Calculated properties

Crystal & Space group & System & Theory & Remark & Result & observed \\
\hline
H4Hg2N2BrCl & Pmm2 & -1.2% biaxial strain in the (001) plane & HSE06 & - & maximum distance from H to its first-shell neighbors 1.022 angstrom; lattice strain perpendicular to the (001) planes 1.414 % & - \\
ZrY3As4 & Cmmm & - & HSE06 & - & E_f -1.7 eV per atom & - \\
Al2Co3Mn & P4/mmm & - & PBEsol & - & E_f -0.4 eV per atom & - \\
Pt2Co4Fe2Mn & P3m1 & - & PBEsol & - & average volume per atom 12 Å^3/atom & - \\
Au2YbLiP2 & P-3m1 & - & r²SCAN & - & Hill shear modulus 21.77 GPa; polycrystalline Young's modulus (Hill) 58.49 GPa; C11 173.1 GPa; C12 104.4 GPa; C13 28.71 GPa; C33 47.65 GPa & - \\
BiBaO3 & Pm-3m & 4 GPa & r²SCAN & - & spectral reflectance at 589 nm 0.381 %; refractive index at 589 nm 1.095; extinction coefficient k at 589 nm 0.087; refractive index at 193 nm 2.313; extinction coefficient k at 193 nm 0.831 & - \\
C10H14O4Pd & P-1 & - & r2SCAN+rVV10+SOC & doubtful & me* 6.06 m0 & - \\
PdTe5 & C2/m & - & r²SCAN & - & minimum distance from Te to its nearest neighbors 2.689 angstrom; maximum distance from Te to its first-shell neighbors 3.669 angstrom & - \\
C12H12O4 & C2/m & 1.5 GPa & LDA & - & average volume per atom 7 Å^3/atom & C12H12O4 (C2/m) at ambient pressure: volume 9.20 Å³/atom (293 K, diffraction) \\
SnInCa & P63/mmc & - & HSE06 & - & mean density of states in a window of roughly ±0.2 eV centred on EF 0.305 states/eV per atom & - \\
Pt9Ti2Mg & P4/mmm & - & PBEsol & - & mean density of states in a window of roughly ±0.4 eV centred on EF 0.488 states/eV per atom & - \\
InAu3Sb2 & Cmcm & uniaxial strain ε = -1% along [100] & WC & - & calculated band-gap energy 0.0 eV & - \\
Li4HF3 & Pm-3m & - & PBEsol & - & E_f -2.3 eV per atom & - \\
In2Te2S3 & C2/m & - & rev-vdW-DF2 & - & E_f -0.3 eV per atom & - \\
Al7As4Sb3 & R3 & uniaxial strain ε = +0.8% along [0001] & HSE06 & - & average volume per atom 26 Å^3/atom & - \\
BaAs2O6 & C2/c & -0.75% uniaxial strain along [001] & PBEsol & - & strain energy 0.364 meV per atom; uniaxial normal stress (compression negative) -0.966 GPa & - \\
Bi2AuPd & P-3m1 & 2 GPa & SevenNet-l3i5 (machine-learned potential) & - & C44 16.50 GPa; isotropic Poisson ratio (VRH) 0.434; longitudinal sound speed in the polycrystalline material 2.814 km s⁻¹; transverse wave speed cT in a polycrystalline solid 0.962 km s⁻¹; θD from elastic constants 112.4 K & - \\
chalcopyrite CdGeP2 & - & +2.4% biaxial strain in (110), no Poisson relaxation & HLE17 & - & photon energy at which the absorption coefficient reaches 10 μm⁻¹ 1.901 eV; spectral reflectance at 589 nm 39.42 %; refractive index at 589 nm 4.062; extinction coefficient k at 589 nm 1.093; refractive index at 193 nm 1.539; extinction coefficient k at 193 nm 2.213 & unstrained CdGeP2 (chalcopyrite, I-42d): refractive index 3.15 (at 10600 nm) \\
GaIn3P4O16 & C2 & - & MN15-L & doubtful & orientationally averaged effective hole mass (harmonic average) 2.391 m0 & - \\
PbMgNaCs & Ama2 & uniaxial strain ε = +0.75% along [001] & r²SCAN & - & maximum distance from Pb to its first-shell neighbors 2.830 angstrom & - \\
Ge2Sb4SeTe7 & Pm & shear strain of +2.25% between the [010] and [001] directions & HSE06 & - & calculated band-gap energy 0.4 eV & - \\
Mn5TiGe2 & P-4m2 & 12 GPa & PBEsol+SOC & - & magnetic moment 0.2 μ_B/atom & - \\
Nb2La2SrO9 & I4/mmm & - & HSE06 & - & calculated minimum vertical band gap 3.261 eV & - \\
HfCrCN & P21/c & - & GAM & - & magnetic moment 0.7 μ_B/atom & - \\